Formula	Space group	System	Functional	Remark	Result	experimental value
BaCr3O7	Pmmn	-	r2SCAN	-	largest on-site spin moment 2.300 μ_B	-
RuFeKF6	Imma	-	PBE+U	-	volume 16 Å3/atom	-
Sn5SbAs6	Cm	ε_biax = -1% in the (100) plane	PBE+D3(BJ)	-	computed energy band gap 0.0 eV	-
ordered In0.5Ga0.5Te	P-6m2	-	r2SCAN+D3(BJ)-ATM	-	formation energy from the elements -0.4 eV per atom	-
LiNa5Se6	P-62m	-	PBEsol	-	a 7.841 Å; c-axis length 5.479 Å; crystallographic density Dx 3.391 g/cm3; average nearest-neighbor distance ⟨dNN⟩ 2.704 Å; shortest Se–X distance (X in the first shell) 2.464 Å; distance from Se to its farthest first-shell neighbor 3.070 Å	-
In2Ba3O6	I4/mmm	-	PBE	doubtful: it includes the strain energy of another functional's geometry	formation energy from the elements -2.2 eV per atom	-
ordered Sn0.125Si0.875	P-43m	in the unit cell of GeSi7	PBEsol	-	VRH shear modulus G 51.20 GPa; Hill-averaged Young's modulus 132.5 GPa; elastic stiffness c11 158.2 GPa; elastic stiffness c12 81.70 GPa; elastic stiffness c44 62.26 GPa; Poisson's ratio νH in the Hill approximation 0.294	-
V3MnLi2O8	R3m	-	PBE+U	-	magnetic moment 0.6 Bohr magnetons per atom	-
VZn4InO7	P63/mmc	-	PBE+U	-	formation energy from the elements -1.9 eV per atom	-
HfN	Fm-3m	in the unit cell of NbN	rev-vdW-DF2	-	computed energy band gap 0.0 eV	unstrained HfN (Fm-3m): band gap 0 eV (a metal, no gap)
anatase TiO2	I41/amd	-	PET-OMAD-S (machine-learned potential)	-	lowest optical phonon frequency at Γ (imaginary shown as negative) 124.6 cm^-1	-
ZrGeSi2O8	P2/m	-	LDA	-	CBM effective mass 0.67 m₀	-
TlGaS2	-	sheet, -1% biaxial strain in its plane	PET-MAD-S 1.6 (machine-learned potential)	without LO-TO splitting	highest optical phonon frequency at Γ 323 cm^-1	-
Ti3MoSi2C6	C2	-2% biaxial strain in the (001) plane	r2SCAN	-	distance from Mo to its farthest first-shell neighbor 2.003 Å; lattice strain perpendicular to the (001) planes 2.385 %	-
ordered Ga0.6Al0.4Sb0.6As0.4	R3m	-	MACE-MPA-0 (machine-learned potential)	without LO-TO splitting	highest optical phonon frequency at Γ 318 cm^-1	-
ordered PdSi0.25Ge0.75	R3	-	PBE	-	N(EF) 0.333 states/eV per atom	-